AM05 gives CuAu-ordered InGaSb2 [P-4m2] (remark: doubtful: the k-mesh, or the interpolation on it, may be too coarse) a longitudinal speed of sound in a polycrystal of 3.687 km/s, a transverse speed of sound in a polycrystal of 2.050 km/s and an elastic Debye temperature of 213.6 K.

PET-MAD-S 1.6+D3(BJ) (machine-learned potential) predicts that zinc-blende GaSb (on the lattice of AlSb) has a longitudinal speed of sound in a polycrystal of 3.904 km/s, a transverse speed of sound in a polycrystal of 2.280 km/s and an elastic Debye temperature of 244.8 K. Experiment gives unstrained GaSb (F-43m) a longitudinal speed of sound of 4.3 km/s and a transverse speed of sound of 2.52 km/s. Experiment gives unstrained GaSb (sphalerite, F-43m) a Debye temperature of 267 K (298 K).

PET-OMat-S (machine-learned potential) gives KCdWNbO6 [F-43m] a longitudinal speed of sound in a polycrystal of 6.279 km/s, a transverse speed of sound in a polycrystal of 3.199 km/s and an elastic Debye temperature of 452.0 K.

Stillinger-Weber (force field) gives Cd3 Hg1 S4 [P-43m, no. 215] a longitudinal speed of sound in a polycrystal of 4.491 km/s, a transverse speed of sound in a polycrystal of 2.576 km/s and an elastic Debye temperature of 291.7 K.

SevenNet-l3i5 (machine-learned potential) gives fluorite-type NiSi<sub>2</sub> a longitudinal speed of sound in a polycrystal of 6.120 km/s, a transverse speed of sound in a polycrystal of 1.901 km/s and an elastic Debye temperature of 271.5 K.

PET-OMat-S (machine-learned potential) gives Ga2Al2SbPAs2 [Aem2] a longitudinal speed of sound in a polycrystal of 5.126 km/s, a transverse speed of sound in a polycrystal of 2.974 km/s and an elastic Debye temperature of 338.8 K.

r2SCAN predicts that As2 Ga2 In1 P1 [Imm2, no. 44] has a longitudinal speed of sound in a polycrystal of 5.018 km/s, a transverse speed of sound in a polycrystal of 2.895 km/s and an elastic Debye temperature of 333.4 K.

PET-OMAD-S (machine-learned potential) predicts that K3W4O12 [Im-3m] has a longitudinal speed of sound in a polycrystal of 7.254 km/s, a transverse speed of sound in a polycrystal of 4.160 km/s and an elastic Debye temperature of 594.1 K.

MACE-MPA-0 (machine-learned potential) gives B1 Sc3 Sn1 [Pm-3m, no. 221] a longitudinal speed of sound in a polycrystal of 5.896 km/s, a transverse speed of sound in a polycrystal of 3.737 km/s and an elastic Debye temperature of 451.2 K.

AM05 predicts that zinc-blende HgSe has a longitudinal speed of sound in a polycrystal of 2.939 km/s, a transverse speed of sound in a polycrystal of 1.383 km/s and an elastic Debye temperature of 150.3 K. Measurements on HgSe (F-43m) find a Debye temperature of 151 K.

CHGNet 0.3.0 (machine-learned potential) gives Mg2 Pb1 [Fm-3m, no. 225] a longitudinal speed of sound in a polycrystal of 2.489 km/s, a transverse speed of sound in a polycrystal of 0.407 km/s and an elastic Debye temperature of 45.68 K. When it is measured, the Debye temperature is 244 K (300 K).

CHGNet 0.3.0 (machine-learned potential) gives C15 DyAl<sub>2</sub> a longitudinal speed of sound in a polycrystal of 3.992 km/s, a transverse speed of sound in a polycrystal of 1.406 km/s and an elastic Debye temperature of 174.4 K.

SevenNet-l3i5 (machine-learned potential) gives cubic HfO<sub>2</sub> [Fm-3m, no. 225] a longitudinal speed of sound in a polycrystal of 6.119 km/s, a transverse speed of sound in a polycrystal of 3.223 km/s and an elastic Debye temperature of 484.0 K. Experimentally, HfO2 (P21/c) has a Debye temperature of 484 K (polycrystal, from elastic constants, from sonic-resonance elastic moduli).

SevenNet-0 (machine-learned potential) predicts that Al1 In1 Pd1 [F-43m, no. 216] has a longitudinal speed of sound in a polycrystal of 3.966 km/s, a transverse speed of sound in a polycrystal of 1.369 km/s and an elastic Debye temperature of 170.7 K.

PBEsol predicts that antifluorite Mg<sub>2</sub>Ge (on the lattice of Mg2Si) has a longitudinal speed of sound in a polycrystal of 6.054 km/s, a transverse speed of sound in a polycrystal of 3.746 km/s and an elastic Debye temperature of 445.6 K. Experimentally, unstrained Mg2Ge (Fm-3m) has a Debye temperature of 363 K (300 K).

CHGNet 0.3.0 (machine-learned potential) predicts that cubic CsSnBr<sub>3</sub> has a longitudinal speed of sound in a polycrystal of 2.266 km/s, a transverse speed of sound in a polycrystal of 0.607 km/s and an elastic Debye temperature of 59.55 K.

MACE-MPA-0 (machine-learned potential) predicts that double perovskite LiBa<sub>2</sub>ReO<sub>6</sub> has a longitudinal speed of sound in a polycrystal of 4.373 km/s, a transverse speed of sound in a polycrystal of 2.346 km/s and an elastic Debye temperature of 323.8 K.

PET-OMat-S (machine-learned potential) predicts that cubic PbMoO<sub>3</sub> has a longitudinal speed of sound in a polycrystal of 4.978 km/s, a transverse speed of sound in a polycrystal of 2.224 km/s and an elastic Debye temperature of 312.5 K.

PW91 gives LiIn3 [Pm-3m] a longitudinal speed of sound in a polycrystal of 2.656 km/s, a transverse speed of sound in a polycrystal of 1.212 km/s and an elastic Debye temperature of 140.5 K.

PBEsol gives B3 MgSe (remark: doubtful) a longitudinal speed of sound in a polycrystal of 4.551 km/s, a transverse speed of sound in a polycrystal of 2.136 km/s and an elastic Debye temperature of 241.2 K.

MACE-MPA-0 (machine-learned potential) predicts that rock-salt TiN [Fm-3m] has a longitudinal speed of sound in a polycrystal of 9.246 km/s, a transverse speed of sound in a polycrystal of 5.514 km/s and an elastic Debye temperature of 857.1 K. Measurements on it find a longitudinal speed of sound of 9.4 km/s (Brillouin scattering), a transverse speed of sound of 5.72 km/s (Brillouin scattering) and a Debye temperature of 636 K (rock-salt (B1)).

PET-OMAD-S (machine-learned potential) gives antiperovskite Sc<sub>3</sub>BIn a longitudinal speed of sound in a polycrystal of 5.636 km/s, a transverse speed of sound in a polycrystal of 3.294 km/s and an elastic Debye temperature of 401.1 K.

MACE-MPA-0 (machine-learned potential) gives Pd4In5Ga3 [P-43m] a longitudinal speed of sound in a polycrystal of 3.426 km/s, a transverse speed of sound in a polycrystal of 1.447 km/s and an elastic Debye temperature of 176.2 K.

SevenNet-l3i5 (machine-learned potential) predicts that La2 O6 Ti1 Zn1 [Fm-3m, no. 225] has a longitudinal speed of sound in a polycrystal of 6.091 km/s, a transverse speed of sound in a polycrystal of 2.873 km/s and an elastic Debye temperature of 415.4 K.